Computed values

Experiment gives unstrained SnTe (Fm-3m) a volume of 31.55 Å³/atom (diffraction).
Q: What does r2SCAN+rVV10 give for SnTe (tin telluride) (Pnma) (-2% biaxial strain in the (100) plane)?
A: The volume is 31.2 Å³/atom.

Task: estimate the r2SCAN result for CdSb₂PbO₆ (R3).
Answer: volume 16.6 Å³/atom

Q: What does PBEsol give for TaCoGe (P4/nmm) (on the lattice of ZrCoGe)?
A: The lowest optical phonon at the zone centre (negative if imaginary) is 77.37 cm⁻¹.

Task: estimate the PBEsol result for Mg₂CaBN₃ (P6₃/mmc).
Answer: density of states within about 0.4 eV of the Fermi level 0.204 states/eV per atom

Q: What does r2SCAN give for ZrRhAl₅ (P4/mmm)?
A: The formation energy is -0.69 eV/atom.

Q: What does HSE06 give for Nb3CuN (Pm-3m)?
A: The calculated band gap is 0.00 eV.

Q: What does r2SCAN+D3(BJ) give for ZnAlSbS (R3m)?
A: The calculated band gap is 0.24 eV.

Task: estimate the LDA result for Ta₃WCo₂ (Fmm2).
Answer: density of states within about 0.2 eV of the Fermi level 0.847 states/eV per atom

Q: What does r2SCAN give for CaZrPd₂ (P4/mmm)?
A: The phonon-limited resistivity at 300 K is 17.5 μΩ cm.

Task: estimate the HSE03 result for BaGaBO₃F₂ (P6₃/m) (on the lattice of BaAlBO3F2).
Answer: calculated band gap 7.06 eV

Task: estimate the HSEsol result for alpha-TiCr₂ (+3% biaxial strain in the (001) plane).
Answer: lowest optical phonon at the zone centre (negative if imaginary) 230.6 cm⁻¹

Q: What does HSE06 give for MgCdSn₂Sb₄ (I4̄)?
A: The calculated smallest direct gap is 0.585 eV.